According to MACE-MPA-0 (machine-learned potential), tetragonal O<sub>2</sub>Pr<sub>2</sub>Te [No. 139] has an average volume per atom of 21.7 A^3/atom. In the lab, O2Pr2Te (I4/mmm) shows a volume of 21.16 Å³/atom (diffraction).

According to r²SCAN, a neutral Lu-on-Na antisite (site 1 of 2) in Na3LuCl6 [R-3] (30-atom cell, from the pure elements) has a defect formation energy of 3.77 eV.

At the r²SCAN level, monoclinic B<sub>2</sub>Ba<sub>2</sub>CdO<sub>6</sub> (100) [No. 12] (4.2 Å film) shows a calculated smallest direct gap of 2.570 eV.

According to GGA-PBEsol, monoclinic As<sub>2</sub>MoNb [No. 7] has a calculated electronic band gap of 0.00 eV.

At the HSE level, monoclinic Al<sub>2</sub>GaSb<sub>3</sub> [No. 3] shows a calculated largest E<sub>g</sub> near the Fermi energy of 1.278 eV and a calculated gap between the highest occupied and lowest unoccupied levels of 1.278 eV.

At the HSE level, a neutral Al vacancy (site 6 of 6) in Al6PAs3Sb2 [P3m1] (48-atom cell, from the pure elements) (remark: doubtful: it includes the strain energy of another functional's geometry) shows a defect formation energy of 2.77 eV.

According to r²SCAN, a neutral missing Fe atom (v<sub>Fe</sub>) in hexagonal FeGe<sub>3</sub>Mn<sub>5</sub> [No. 193] (36-atom cell) has an average outward displacement of the defect's nearest neighbors of -0.127 Å and a displacement d<sub>max</sub> of the most displaced host atom of 0.181 Å.

At the MS2 level, CrFeSi [F-43m] (remark: doubtful: it includes the strain energy of another functional's geometry) shows an E<sub>f</sub> of -0.02 eV atom⁻¹.

According to r²SCAN, D019 Ir<sub>3</sub>W (0001) (8.8 Å film) has an average nearest-neighbor distance of 2.635 Å, a slab thickness between the outermost nuclei of 6.529 Å and a smallest interatomic separation of 2.623 Å.

According to GGA-PBEsol, tetragonal SbZr<sub>2</sub> (100) [No. 139] (6.1 Å film) has a work function Φ of 3.65 eV.

At the MS0 level, monoclinic Al<sub>5</sub>BaMg<sub>7</sub> [No. 8] shows a near-Fermi-level density of states (DOS, window half-width ≈ 0.4 eV) of 0.387 states/eV per atom.

At the r2SCAN+rVV10 level, monoclinic NiPS (001) [No. 14] (10.9 Å film) shows a surface energy γ of 0.65 J/m2.

According to GGA-PBEsol, neutral B at an interstitial site (B<sub>i</sub>) in tetragonal Ge<sub>2</sub>PdZr<sub>2</sub> [No. 127] (30-atom cell) has a near-Fermi-level density of states (DOS, window half-width ≈ 0.4 eV) of 0.410 states/eV per atom.

According to r²SCAN, a two-dimensional crystal of rhombohedral Te<sub>8</sub>Ti<sub>3</sub>V [No. 166] (1 layer) has a near-Fermi-level density of states (DOS, window half-width ≈ 0.2 eV) of 0.492 states/eV per atom, a degree of spin polarisation around E<sub>F</sub> of 51.46 % and a maximum atom-resolved spin moment of 1.864 μB.

At the HSE12s level, orthorhombic Ga<sub>2</sub>IrLa<sub>5</sub> (100) [No. 55] (19.8 Å film) shows a work function Φ of 2.47 eV.

According to GGA-PBEsol, tetragonal Al<sub>5</sub>Mn<sub>2</sub>V [No. 139] has an elastic stiffness c13 of 91.12 GPa, an elastic stiffness c33 of 209.3 GPa, an elastic stiffness c44 of 112.0 GPa, a maximum atom-resolved spin moment of 2.139 μB, a VRH Poisson's ratio of 0.226 and a longitudinal sound speed in the polycrystalline material of 7.575 km/s.